Calculations on Zr6CuGa2 (P-62m, No. 189) with DFT (PBEsol) yield a cell volume per atom of 19.5 Å³/atom. With SevenNet-l3i5 (machine-learned potential), we obtain for BaVMnP2 (I-4m2, No. 119) (-0.75% biaxial strain in the (001) plane) a cell volume per atom of 19.2 Å³/atom. With rev-vdW-DF2, we obtain for HfTiTa2Si8 (P2, No. 3) a cell volume per atom of 14.9 Å³/atom. Calculations on Sc4PAsBi2 (Cmmm, No. 65) (P2/m order with 62% unlike pairs) with DFT (PBEsol) yield a cell volume per atom of 22.7 Å³/atom. As measured, ZnTe (F-43m) at ambient pressure has a volume of 28.08 Å³/atom (diffraction). With DFT (PBEsol), we obtain for ZnTe (P63/mmc) (at 4 GPa) a cell volume per atom of 25.8 Å³/atom. With SevenNet-l3i5 (machine-learned potential), we obtain for K2FeRuO6 (R3m, No. 160) (-0.5% uniaxial strain along [0001]) a cell volume per atom of 14.6 Å³/atom. Calculations on TiWRu3Co2Ni (I212121, No. 24) (at 4 GPa) with DFT (PBEsol) yield a cell volume per atom of 12.4 Å³/atom. Calculations on Y3Au2Ag3 (P-62m, No. 189) (+1% uniaxial strain along [11-20]) with SevenNet-l3i5 (machine-learned potential) yield a cell volume per atom of 23.3 Å³/atom.